First-principles data

HSE gives RbBrCl2 in R-3m (+2% biaxial strain in the (0001) plane) a strain normal to the (0001) plane of -0.676 %.
r²SCAN gives hexagonal lanthanum fluoride in P63/m, #176 an elastic constant C33 of 149.6 GPa, an elastic constant C44 of 36.34 GPa, a Poisson's ratio (Hill average) of 0.317, a longitudinal speed of sound in a polycrystal of 4.122 km/s, a transverse speed of sound in a polycrystal of 2.134 km/s and an elastic Debye temperature of 279.4 K. In the lab, LaF3 (P-3c1) shows a Poisson's ratio of 0.32. In the lab, LaF3 (hexagonal, P-3c1) shows a Debye temperature of 392 K.
GGA-PBEsol predicts that HfW3N2 in P4mm has a density of states within about 0.2 eV of the Fermi level of 0.324 states/eV per atom, a shear modulus (Hill average) of 167.5 GPa, a Young's modulus (Hill average) of 428.6 GPa, an elastic constant C11 of 532.3 GPa, an elastic constant C12 of 246.5 GPa and an elastic constant C13 of 197.8 GPa.
r²SCAN predicts that trigonal Ba1 O6 Te1 W1 in P3, #143 has a shear modulus (Hill average) of 17.78 GPa, a Young's modulus (Hill average) of 47.48 GPa, an elastic constant C11 of 101.7 GPa, an elastic constant C12 of 78.43 GPa and an elastic constant C13 of 29.29 GPa.
MACE-MPA-0 (machine-learned potential) gives monoclinic O6 Ru1 Sb2 Ti1 in C2/m, #12 a volume of 13.1 Å³ per atom.
HSE gives tetragonal Li2 Sn2 Y1 in P4/nmm, #129 a volume of 21.6 Å³ per atom.
TPSS gives cubic Fe1 Ga1 Mn1 V1 in P-43m, #215 (remark: doubtful: the result may owe much to the strain of another method's geometry) a density of states within about 0.4 eV of the Fermi level of 0.816 states/eV per atom, a spin polarisation near the Fermi level of -51.16 % and a largest spin moment on one atom of 2.443 μB.
PET-OMat-S (machine-learned potential) gives orthorhombic Fe2 Mg4 Ni1 Rh1 Sb4 in I222, #23 a shear modulus (Hill average) of 31.57 GPa, a Young's modulus (Hill average) of 81.80 GPa, a Poisson's ratio (Hill average) of 0.296, a longitudinal speed of sound in a polycrystal of 4.168 km/s, a transverse speed of sound in a polycrystal of 2.245 km/s and an elastic Debye temperature of 279.9 K.
CHGNet 0.3.0 (machine-learned potential) predicts that Sr2UCdO6 in Fm-3m has a volume of 16.0 Å³ per atom.
N12 gives wurtzite-stannite copper cadmium germanium sulfide a calculated band gap of 0.79 eV. In the lab, it shows a band gap of 2.05 eV (orthorhombic).
HSE06+D3(BJ) predicts that triclinic C18H4Cl4As4S4 in P-1, #2 (+3% strain along [001], no Poisson relaxation) has a calculated smallest direct gap of 1.579 eV.
HSE predicts that tetragonal Cu1 F2 Li1 Pb2 S2 in P-4m2, #115 ((001) biaxial strain, ε = -1.2%) has a mean electron mass of 0.38 electron masses.
GGA-PBEsol predicts that tetragonal Al4 Ga2 Hg1 La1 in P4/mmm, #123 has a density of 6.063 g/cm³, a mean distance to the nearest neighbour of 2.660 Å, a lattice constant a of 4.512 Å, a lattice constant c of 7.894 Å and a mean distance from the Hg site to its 8 nearest neighbours of 2.682 Å.
r²SCAN gives FeCoMn in Pnma a longest distance from Fe to its first shell of neighbours of 2.459 Å.
WC predicts that tetragonal Pd4 V1 W1 in P4/mmm, #123 has a density of states within about 0.2 eV of the Fermi level of 0.914 states/eV per atom.
r²SCAN+D3(BJ) gives PbO2 in Fm-3m a volume of 12.5 Å³ per atom. Measurements on PbO2 (P42/mnm) find a volume of 13.88 Å³/atom (diffraction).